Simulation summary

With HSE06 hybrid DFT, we obtain for InGaPSb in P3m1 a theoretical lowest direct band-gap energy E_dir of 0.563 eV.

With DFT (PBEsol), we obtain for K2LiInBr2Cl4 in P1 a lowest optical-branch frequency at the BZ center (negative for an imaginary mode) of 26.96 cm⁻¹, an average high-frequency dielectric constant of 2.611 and a polarization-averaged long-wavelength refractive index of 1.616.

With MACE-MPA-0 (machine-learned potential), we obtain for Sr2RuRhFe2Si4 in No. 21 a ΔHf of -0.56 eV/atom.

Calculations on CsCaScF6 in No. 174 with DFT (PBEsol) (remark: without LO-TO splitting) yield a maximum zone-center phonon frequency (no LO-TO splitting) of 437 cm⁻¹.

With B3PW91, we obtain for SrMg5Bi4 in P-3m1 a theoretical band gap Eg of 1.01 eV.

Calculations on MgInZn2 in No. 65 with DFT (PBEsol) yield a lowest optical-branch frequency at the BZ center (negative for an imaginary mode) of -34.21 cm⁻¹.

With DFT (PBEsol), we obtain for Hf3ZrO8 in No. 10 a lowest optical-branch frequency at the BZ center (negative for an imaginary mode) of 77.03 cm⁻¹, an average high-frequency dielectric constant of 4.879, a mean phonon thermal conductivity κph at a temperature of 300 K of 15.46 W m⁻¹ K⁻¹, a directionally averaged lattice thermal conductivity at 300 K without isotope scattering of 15.56 W m⁻¹ K⁻¹ and a polarization-averaged long-wavelength refractive index of 2.209.

Measurements on unstrained Sb (R-3m) find a volume of 30.20 Å³/atom (diffraction). With r2SCAN meta-GGA, we obtain for gray antimony (Sb) (biaxially strained by +1% in the (11-20) plane) a cell volume per atom of 32.1 A^3/atom.

With PET-MAD-S 1.6 (machine-learned potential), we obtain for PbWF6 in No. 149 a ΔHf of -2.48 eV/atom.

Calculations on HfPdAgSn in No. 216 with r2SCAN meta-GGA (remark: without LO-TO splitting) yield a maximum zone-center phonon frequency (no LO-TO splitting) of 135 cm⁻¹.

With DFT (PBEsol), we obtain for K5AuAs2 in No. 166 a ΔHf of -0.41 eV/atom.

With HSE06 hybrid DFT, we obtain for YGaO2S in No. 99 a theoretical band gap Eg of 3.29 eV.

With DFT-LDA, we obtain for NbCoPb in No. 216 (remark: doubtful) an average high-frequency dielectric constant of 25.42 and a polarization-averaged long-wavelength refractive index of 5.042.

With DFT (PBEsol), we obtain for Ti3IrRh2 in No. 123 a ΔHf of -0.78 eV/atom.

Calculations on BaLuCu2Ge2 in No. 164 with HSE12+SOC yield a theoretical band gap Eg of 0.00 eV.

Calculations on ScZrRhCu in No. 216 with BLYP (remark: doubtful: it includes the strain energy of another functional's geometry) yield a ΔHf of -0.60 eV/atom.

Calculations on TiTa5Pt2 in No. 115 with LAK yield a theoretical band gap Eg of 0.00 eV.

In experiments on Al (Fm-3m), the volume is 16.41 Å³/atom (diffraction). Calculations on Al in P6/mmm with EAM (force field) yield a cell volume per atom of 17.9 A^3/atom.

Calculations on PtAuGa in No. 194 with HSE06 hybrid DFT (remark: doubtful: it includes the strain energy of another functional's geometry) yield a ΔHf of -0.33 eV/atom.

With DFT (PBEsol), we obtain for Ag2HgZrS2TeSe in No. 1 (remark: doubtful) a CBM effective mass of 0.72 mₑ.

Calculations on LuCoH6 in No. 166 (biaxially strained by +1.5% in the (0001) plane) with r2SCAN meta-GGA (remark: without LO-TO splitting) yield a maximum zone-center phonon frequency (no LO-TO splitting) of 2067 cm⁻¹.

With r2SCAN+rVV10, we obtain for CoNbO3 in No. 148 (remark: not the ground state) a ΔHf of -2.15 eV/atom.

Calculations on AuAsS2 in No. 6 with SevenNet-l3i5+D3(BJ) (machine-learned potential) (remark: doubtful: it relaxed to a cell whose proportions differ from the given one's by over 8%) yield a G_VRH of 12.14 GPa, a Young's modulus E in the Hill approximation of 30.98 GPa and a ν (Hill average) of 0.276.

Calculations on HfCo3Zn2 in No. 123 (in the VCo3Zn2 lattice) with HSEsol yield a theoretical band gap Eg of 0.00 eV.